DFT results

Ge₂SeTe in P4/mmm, tetragonal / PBEsol / average volume per atom 23.6 A^3/atom
WCoCuAl in P4mm, tetragonal, -1% uniaxial strain along [100] / r2SCAN / average volume per atom 12.6 A^3/atom
RbNbWO6 in Imma / MACE-MPA-0+D3(BJ) (machine-learned potential) / average volume per atom 15.8 A^3/atom
MgZnPI in P3m1, trigonal, at 4 GPa / PBE+D3 / average volume per atom 25.5 A^3/atom
PdAg₇ in Pmm2, orthorhombic / PET-OMAD-S (machine-learned potential) / average volume per atom 16.3 A^3/atom
GeSi₂O₆ in C222, orthorhombic, -0.5% uniaxial strain along [001] / rigid-ion Morse (force field) / average volume per atom 14.9 A^3/atom
La₂MnSnO₆ in C2/m, monoclinic, -2% uniaxial strain along [100] / PBEsol / average volume per atom 13.2 A^3/atom
NaNO2 in Imm2, +1.6% uniaxial strain along [010] / PBE / average volume per atom 14.1 A^3/atom [experiment: unstrained NaNO2 (Imm2): volume 13.00 Å³/atom (30 K, diffraction)]